Compound	Symmetry	Case	Functional	Remark	Result	measured
Mg2Ti2Zr	I4/mmm	-	PET-OMAD-S (machine-learned potential)	doubtful: it relaxed to a cell whose proportions differ from the given one's by over 8%	mean atomic volume 19.7 Å^3/atom	-
LaIr3Zn2	P6/mmm	-	SevenNet-0 (machine-learned potential)	-	E_form -0.39 eV per atom	-
CuAl	Amm2	-	SevenNet-l3i5 (machine-learned potential)	-	E_form -0.05 eV per atom	CuAl (C2/m): formation enthalpy = -9.5 kcal/mol (298 K)
Si	Ia-3	at 4.5 GPa	WC	-	mean atomic volume 17.5 Å^3/atom	Si (Ia-3) at ambient pressure: volume = 18.26 Å³/atom (diffraction)
Ag2InAuSn2	P-4m2	-	PBEsol	-	lowest zone-center optical phonon frequency (negative if imaginary) 27.86 cm^-1	-
LaTeF	C2/m	-	r2SCAN	-	mean atomic volume 28.8 Å^3/atom	-
seleninyl difluoride (SeOF2)	Pca21	at p = 8 GPa	r2SCAN+D3(BJ)	without LO-TO splitting	highest-frequency Γ mode without LO–TO splitting 923 cm^-1	-
Ba2CaCdC4O12	Pm	-	r2SCAN+D4	-	⟨ε∞⟩ 2.835; directionally averaged long-wavelength refractive index 1.684	-
Mn2Fe2N	P4/mmm	-	r2SCAN	-	mean atomic volume 11.7 Å^3/atom	-
Mg2Pb3S3Se2	R-3m	+2% isotropic strain within the (10-10) plane	MACE-MPA-0 (machine-learned potential)	-	strain energy 5.141 meV per atom; mean in-plane stress (negative in compression) 1.657 GPa	-
WAl2	Cmcm	-	PBEsol	-	E_form -0.10 eV per atom	-
WMoSiGe3	Cm	+1% strain applied along the [100] axis	LDA	-	density of states N(E) averaged over approximately EF ± 0.2 eV 0.218 states/eV per atom; strain energy 1.710 meV per atom; longitudinal stress in uniaxial tension (+) or compression (−) 3.782 GPa	-
Ta3TiMo2	P4/mmm	-	HISS+SOC	-	mean atomic volume 16.9 Å^3/atom	-
TiCuAl5	P4/mmm	-	EAM (force field)	doubtful: it relaxed to a cell whose proportions differ from the given one's by over 8%	single-crystal elastic constant C44 21.53 GPa; ν_VRH 0.387; vL (polycrystal) 5.459 km s⁻¹; isotropic aggregate VS 2.344 km s⁻¹; θD from elastic constants 304.2 K	-
Hf2CrN	P63/mmc	-	PBEsol	not the ground state	mean atomic volume 14.6 Å^3/atom	-
Fr2NaBiH2F4	I4/mmm	-	HSE06	-	single-crystal elastic constant C13 16.95 GPa; single-crystal elastic constant C33 32.89 GPa; single-crystal elastic constant C44 15.23 GPa; ν_VRH 0.265; vL (polycrystal) 2.699 km s⁻¹; isotropic aggregate VS 1.526 km s⁻¹	-